In experiments on bulk Si3N4 (c (cubic), Fd-3m), the band gap is 4.8 eV. Calculations on a (0001)-oriented surface of β-Si3N4 (d_slab = 5.8 Å) with WC yield a calculated smallest direct gap of 2.210 eV.

Calculations on the (11-20) surface of GeSi5 [P3m1] (7.8 Å film, hydrogen-capped) with optB88-vdW yield a calculated smallest direct gap of 1.326 eV.

With revPBE+D3(BJ), we obtain for a (110)-oriented surface of S1 Se1 Sn1 [No. 74] (d_slab = 8.0 Å) a calculated smallest direct gap of 0.796 eV.

Calculations on the (100) surface of Li2AgAlN2 [Pmn21] (4.8 Å film) with HSE06@PBE (remark: doubtful: the cells may differ in a second way, such as a distortion that only some of them made, so their differences needn't come from the stated change) yield a calculated smallest direct gap of 1.783 eV.

Calculations on a (110)-oriented film of Cl1 Cs1 (about 8 Å thick, with thallium in place of the outermost cesium) with DFT (PBEsol) yield a calculated smallest direct gap of 2.717 eV.

With optB86b-vdW, we obtain for Ge1 Sb2 Se4 [No. 160] (remark: doubtful) a calculated smallest direct gap of 0.415 eV.

With DFT (PBE), we obtain for a (010)-oriented surface of Au2 O3 [No. 43] (d_slab = 13.0 Å) a calculated smallest direct gap of 0.268 eV.

Experiment gives As2 In3 P1 (alloy, F-43m) a band gap of 0.7 eV (0 K, transmission edge and photoluminescence). Calculations on As2 In3 P1 [No. 156] with HSE06+D3(BJ) yield a calculated smallest direct gap of 0.485 eV.